{"formula": "RhAuSn2", "sg": "P-3m1", "xc": "GGA-PBE", "remark": "without LO-TO splitting", "top zone-centre optical mode [cm⁻¹]": 194}
{"formula": "SnSi2", "sg": "I-4m2", "case": "-0.8% (110) biaxial strain", "xc": "PET-MAD-S 1.6 (machine-learned potential)", "remark": "without LO-TO splitting", "top zone-centre optical mode [cm⁻¹]": 447}
{"formula": "B20 cobalt monosilicide", "sg": "P2_13", "case": "-3% (001) biaxial strain", "xc": "GGA-PBEsol", "remark": "without LO-TO splitting", "top zone-centre optical mode [cm⁻¹]": 484, "experiment": "unstrained CoSi (B20 cubic, P213): highest zone-centre phonon 423.4 cm⁻¹ (single crystal, 40 K, inelastic neutron scattering)"}
{"formula": "ordered In0.5Ga0.5N", "sg": "P-4m2", "case": "(001) in-plane biaxial strain of +1%, no out-of-plane cell relaxation", "xc": "PET-OMAD-S (machine-learned potential)", "remark": "without LO-TO splitting", "top zone-centre optical mode [cm⁻¹]": 590}
{"formula": "MgTi", "sg": "R-3m", "case": "with the lattice vectors of MgHf", "xc": "GGA-PBEsol", "remark": "without LO-TO splitting", "top zone-centre optical mode [cm⁻¹]": 207}
{"formula": "Si2GeSn", "sg": "P-4m2", "case": "-1% biaxial strain in the (001) plane", "xc": "GGA-PBEsol", "remark": "without LO-TO splitting", "top zone-centre optical mode [cm⁻¹]": 379}
{"formula": "wurtzite gallium nitride", "case": "-1.5% (0001) biaxial strain", "xc": "PET-OMat-S (machine-learned potential)", "remark": "without LO-TO splitting", "top zone-centre optical mode [cm⁻¹]": 671, "experiment": "unstrained GaN (P63mc): highest zone-centre phonon 692 cm⁻¹ (300 K, inelastic x-ray scattering)"}
{"formula": "Cd3ZnSe2Te2", "sg": "P3m1", "xc": "Stillinger-Weber (force field)", "remark": "without LO-TO splitting", "top zone-centre optical mode [cm⁻¹]": 296}
{"formula": "HfWN2", "sg": "P-3m1", "xc": "PET-OMat-S (machine-learned potential)", "remark": "without LO-TO splitting", "top zone-centre optical mode [cm⁻¹]": 509}
{"formula": "alpha-tantalum hemicarbide", "case": "(0001) in-plane biaxial strain of +2%, no out-of-plane cell relaxation", "xc": "GGA-PBE", "remark": "without LO-TO splitting", "top zone-centre optical mode [cm⁻¹]": 612}
{"formula": "Al3NP2", "sg": "P3m1", "case": "with the lattice vectors of Ga3NP2", "xc": "r²SCAN", "remark": "without LO-TO splitting", "top zone-centre optical mode [cm⁻¹]": 685}
{"formula": "Cs2PbSnI6", "sg": "P4/mmm", "xc": "GGA-PBEsol", "remark": "without LO-TO splitting", "top zone-centre optical mode [cm⁻¹]": 116}
{"formula": "wurtzite HgSe", "sg": "P63mc", "xc": "GGA-PBEsol", "remark": "without LO-TO splitting", "top zone-centre optical mode [cm⁻¹]": 175, "experiment": "HgSe (F-43m): highest zone-centre phonon 132 cm⁻¹ (far-infrared reflectivity)"}
{"formula": "CoAl3", "sg": "Pm-3m", "case": "[111] axis strained uniaxially by +3%", "xc": "GGA-PBEsol", "remark": "without LO-TO splitting", "top zone-centre optical mode [cm⁻¹]": 425}
{"formula": "CoCu3", "sg": "P-6m2", "xc": "EAM (force field)", "remark": "without LO-TO splitting", "top zone-centre optical mode [cm⁻¹]": 279}
{"formula": "Cs2LiGaCl6", "sg": "Fm-3m", "xc": "GGA-PBE", "remark": "without LO-TO splitting", "top zone-centre optical mode [cm⁻¹]": 259}
{"formula": "titanium disulfide (TiS2)", "sg": "P-3m1", "case": "(0001) in-plane biaxial strain of +3%, no out-of-plane cell relaxation", "xc": "GFN1-xTB (tight binding)", "remark": "doubtful: it relaxed to a cell whose proportions differ from the given one's by over 8%; without LO-TO splitting", "top zone-centre optical mode [cm⁻¹]": 297}
{"formula": "perovskite-type LaRh3B", "case": "[001] axis strained uniaxially by +0.75%", "xc": "MACE-MPA-0 (machine-learned potential)", "remark": "without LO-TO splitting", "top zone-centre optical mode [cm⁻¹]": 419}
{"formula": "LaLuS3", "sg": "C2/m", "xc": "MACE-MPA-0 (machine-learned potential)", "remark": "without LO-TO splitting", "top zone-centre optical mode [cm⁻¹]": 320}
{"formula": "CdTiPAs", "sg": "R3m", "case": "+2% (0001) biaxial strain", "xc": "PET-MAD-S 1.6 (machine-learned potential)", "remark": "without LO-TO splitting", "top zone-centre optical mode [cm⁻¹]": 422}
{"formula": "PdAuSn8", "sg": "C222", "xc": "PET-MAD-S 1.6 (machine-learned potential)", "remark": "without LO-TO splitting", "top zone-centre optical mode [cm⁻¹]": 141}
{"formula": "Cu2GaAlO4", "sg": "Pc", "xc": "SevenNet-0 (machine-learned potential)", "remark": "without LO-TO splitting", "top zone-centre optical mode [cm⁻¹]": 730}
{"formula": "rocksalt titanium nitride", "case": "+3% (001) biaxial strain", "xc": "PET-MAD-S 1.6 (machine-learned potential)", "remark": "without LO-TO splitting", "top zone-centre optical mode [cm⁻¹]": 558}
{"formula": "GeSe", "case": "sheet, -1% biaxial strain in its plane", "xc": "GGA-PBEsol", "remark": "without LO-TO splitting", "top zone-centre optical mode [cm⁻¹]": 235}